DFT results

Cu2HgGeSe2Te2 (Amm2), +2.4% uniaxial strain along [100] by r2SCAN meta-GGA => a-axis length 8.707 angstrom, unit-cell edge length b 8.503 angstrom, length of lattice vector c 11.30 angstrom, D_calc 6.461 g/cm³, nearest-neighbor distance averaged over all atoms 2.518 angstrom, shortest Cu–neighbor distance in the first coordination shell 2.420 angstrom
Co6Sn5Al (Cmmm) by DFT (PBEsol) => lowest Γ-point phonon frequency excluding acoustic modes (imaginary reported as negative) 91.30 cm⁻¹
Ir2InB (Cmcm), -0.5% uniaxial strain along [010] by r2SCAN meta-GGA => maximum distance from In to its first-shell neighbors 2.930 angstrom, mean transverse normal strain 0.150 %
monoclinic Pb2Au2Ba (P21/m, No. 11) by DFT-LDA (remark: doubtful: it includes the strain energy of another functional's geometry) => E_form -0.5 eV per atom
hexagonal Cu2YSb (P63/mmc, No. 194) by PET-OMat-S (machine-learned potential) => bulk modulus 83 GPa
orthorhombic CSi5 (C222, No. 21), biaxial ε∥ = +4.5%, (010) plane by r2SCAN meta-GGA => strain energy per atom 43.93 meV/atom, mean in-plane stress σ∥ (positive = tensile) 9.028 GPa
6H-Ta2Ba4O9 (P63/m, No. 176), -2.4% uniaxial strain parallel to [1-100] by r2SCAN meta-GGA => cell volume per atom 18 Å^3/atom [measured: unstrained Ta2Ba4O9 (P63/m): volume = 17.83 Å³/atom (diffraction)]
NbRu3 (I4/mmm), -1.2% uniaxial strain along [001] by DFT-LDA => cell volume per atom 14 Å^3/atom